First-principles data

Within DFT-PBEsol, In-site Ga in Mo$_{3}$InSe$_{3}$ in #176 (substitution level 1/4) (remark: doubtful: it includes the strain energy of another functional's geometry) is found to have an energy of substitution of 0.32 eV. Within HSEsol, a neutral C-site vacancy (site 3 of 6) in PbSi$_{5}$C$_{6}$ in #156 (supercell of 36 atoms) (remark: doubtful) is found to have a total spin magnetic moment of the cell of 0.444 μB and a highest spin magnetic moment among all atomic sites of 0.052 μB. Within rev-vdW-DF2, MgGeTi2O6 in #146 is found to have an enthalpy of formation of -2.77 eV atom⁻¹. Within r²SCAN+D3(BJ), a sheet of Hf3SSe5 in Cm (2 layers) is found to have an electron affinity (EA) of 4.96 eV. Fe$_{6}$SnGe$_{2}$Si$_{3}$ in #156 was studied in DFT-PBEsol, where its ρ equals 6.979 g/cm3, its avg. NN distance r$_{NN}$ equals 2.380 Å, its length of lattice vector a equals 4.986 Å, its c-axis lattice parameter equals 7.552 Å, its mean separation ⟨d⟩ between germanium and its 6 closest neighbors equals 2.446 Å and its mean separation ⟨d⟩ between tin and its 6 closest neighbors equals 2.493 Å. Within PBE+D3(BJ), a neutral Pb vacancy (next to 3 Br and 3 I) in Pb2BrI3 in P3m1 (24-atom cell) (remark: doubtful: the moment doesn't fit the electron count, so bands are partly filled on this k-mesh) is found to have a calculated maximum gap around the Fermi energy of 2.325 eV and a calculated electronic gap between occupied and empty levels of 0.000 eV. Within DFT-PBE, GaAlO$_{3}$ in #8 is found to have a cell volume per atom of 10.3 Å^3/atom. A neutral W-site vacancy in hP12-WB$_{2}$ (48-atom supercell, B-rich conditions) was studied in DFT-PBEsol, where its defect formation enthalpy ΔH$_{f}$ equals 1.30 eV. In experiments on NaTaO3 (orthorhombic perovskite, Pnma), the formation enthalpy is -1378 kJ/mol (powder, 298 K, oxide melt solution calorimetry with thermochemical cycle). NaTaO$_{3}$ in #148 was studied in MACE-MPA-0 (machine-learned potential), where its enthalpy of formation equals -2.80 eV atom⁻¹. Neutral O at an interstitial site in Mo$_{3}$CrN$_{4}$ in #164 (32 atoms per supercell, pure elements as reference) was studied in BLYP (remark: doubtful: it includes the strain energy of another functional's geometry), where its defect formation enthalpy ΔH$_{f}$ equals 2.90 eV. Within DFT-r2SCAN, the (100) surface plane of Ni$_{2}$Cu$_{5}$ in #12 (8.2 Å thick film) is found to have a density of states within about 0.2 eV of the Fermi energy of 0.629 states/eV per atom. The (110) surface of MoCrAl in I4mm (8.8 Å film) was studied in DFT-r2SCAN (remark: doubtful), where its workfunction equals 4.89 eV.